Task: estimate the DFT (PBEsol) result for Cu3Au-type TiZn3.
Answer: cell volume per atom 14.3 Å³ per atom
Experimentally, it has a volume of 15.20 Å³/atom (diffraction).

Q: What does DFT (PBEsol) give for WC-type molybdenum phosphide (at p = 6 GPa)?
A: The cell volume per atom is 13.8 Å³ per atom.
Experimentally, MoP (P-6m2) at ambient pressure has a volume of 14.35 Å³/atom (diffraction).

Q: What does PET-OMAD-S (machine-learned potential) give for hcp ruthenium (at p = 4.5 GPa)?
A: The cell volume per atom is 13.1 Å³ per atom.
Experiment gives Ru (P63/mmc) at ambient pressure a volume of 13.55 Å³/atom (diffraction).

Task: estimate the PET-OMAD-S (machine-learned potential) result for rock-salt NaCl (Fm-3m) (at 6 GPa).
Answer: cell volume per atom 18.8 Å³ per atom
In the lab, NaCl (Fm-3m) at ambient pressure shows a volume of 22.19 Å³/atom (diffraction).

Q: What does EAM (force field) give for TiTaW2 (P4/mmm)?
A: The cell volume per atom is 16.7 Å³ per atom.

Q: What does r2SCAN meta-GGA give for inverse perovskite La3InN?
A: The cell volume per atom is 27.2 Å³ per atom.
In the lab, it shows a volume of 26.96 Å³/atom (diffraction).

Task: estimate the PET-OMat-S (machine-learned potential) result for Ta3Ag (Pm-3m).
Answer: cell volume per atom 18.0 Å³ per atom

Task: estimate the DFT (PBE) result for Ta2AsP (P-6m2).
Answer: cell volume per atom 16.8 Å³ per atom

Task: estimate the DFT (PBEsol) result for B32 NaIn.
Answer: cell volume per atom 24.4 Å³ per atom
Measurements on NaIn (Fd-3m) find a volume of 24.63 Å³/atom (diffraction).

Q: What does PET-MAD-S 1.6 (machine-learned potential) give for LiIn2Ge (Fm-3m)?
A: The cell volume per atom is 21.8 Å³ per atom.

Task: estimate the CHGNet 0.3.0 (machine-learned potential) result for α-GeTe (R3m) (+1% biaxial strain in the (11-20) plane).
Answer: cell volume per atom 27.3 Å³ per atom
In experiments on unstrained GeTe (Fm-3m), the volume is 27.16 Å³/atom (diffraction).

Task: estimate the PW91 result for hexagonal diamond silicon (P63/mmc) (+2% biaxial strain parallel to (0001)).
Answer: cell volume per atom 21.6 Å³ per atom
In experiments on unstrained Si (Fd-3m), the volume is 20.02 Å³/atom (298 K, diffraction).